Calculated properties

AgCo$_{2}$GaF$_{8}$ [Cmmm, no. 65], cadmium at the silver position (Cd$_{\mathrm{Ag}}$), site fraction 1/4 by r²SCAN (remark: not the ground state) => calculated largest energy gap near the Fermi level 1.199 eV, calculated energy gap between occupied and unoccupied states 0.000 eV
CsNa$_{2}$Bi(0001) surface [P$\bar{3}$m1, no. 164], slab thickness = 11.4 Å by r2SCAN+SOC (remark: doubtful: the gap is so narrow that the bands may be crossed or inverted) => calculated VBM–CBM gap 0.08 eV
Sc6ZnBi2 [P-62m] by HSE06 => D(E) averaged from about 0.4 eV below to about 0.4 eV above E$_{F}$ 0.780 states/eV per atom
TaAl$_{6}$, slab cut parallel to the (101) plane, film thickness ~8 Å, {771}-oriented with respect to the parent cubic axes, In in place of the outermost Al by PBEsol => avg. NN distance r$_{NN}$ 2.748 angstrom, separation of the outermost nuclei along the surface normal 8.943 angstrom, separation between a replacement atom and the closest atom in the rest of the thin film 2.895 angstrom
CoAl$_{5}$(10$\bar{1}$0) surface [P$\bar{3}$m1, no. 164], slab thickness = 12.1 Å by EAM (force field) => E$_{surf}$ 1.18 J/m²
ZrCoPt$_{2}$, slab cut parallel to the (100) plane, t$_{film}$ ≈ 8 Å, surface ∥ parent {110}_tet, Ir replacing the outermost Co by HSE06 => D(E) averaged from about 0.2 eV below to about 0.2 eV above E$_{F}$ 0.454 states/eV per atom, spin polarisation near the Fermi level -28.80 %, largest atomic spin magnetic moment 2.204 μ_B
chalcopyrite-type CuPN$_{2}$, bismuth at the phosphorus position (Bi$_{\mathrm{P}}$), site fraction 1/8 by PBEsol => calculated energy gap between occupied and unoccupied states 0.172 eV
CoNi$_{4}$Cu$_{3}$ [P2/m, no. 10], neutral nickel vacancy (V$_{\mathrm{Ni}}$) (next to 4 Co, 2 Cu and 6 Ni), cell size N$_{atoms}$ = 32 by HSE06 (remark: doubtful: the cells may be in different spin or electronic states, so their differences needn't come from the stated change) => spin polarisation near the Fermi level -14.21 %, net μ$_{spin}$ per cell 19.64 μ_B
silver aluminum sulfide [Pna2$_{1}$, no. 33] by r2SCAN+D4 => atomic volume 21.0 Å3/atom [measured: AgAlS2 (P3m1): volume 18.14 Å³/atom (diffraction)]
CaMgGe [Pnma], (001) surface, 16.6 Å film by r²SCAN => E$_{surf}$ 0.90 J/m²
CuFeI$_{4}$ [C2, no. 5], neutral iodine vacancy (V$_{\mathrm{I}}$) (site 2 of 2), 36-atom supercell, elemental reference states by PBEsol => formation energy E$_{f}$ 1.57 eV
InClBr$_{2}$ [C2, no. 5], neutral chlorine-on-bromine antisite (Cl$_{\mathrm{Br}}$) (site 1 of 2), 32-atom supercell, elemental reference states by r2SCAN+D3(BJ) => formation energy E$_{f}$ -0.28 eV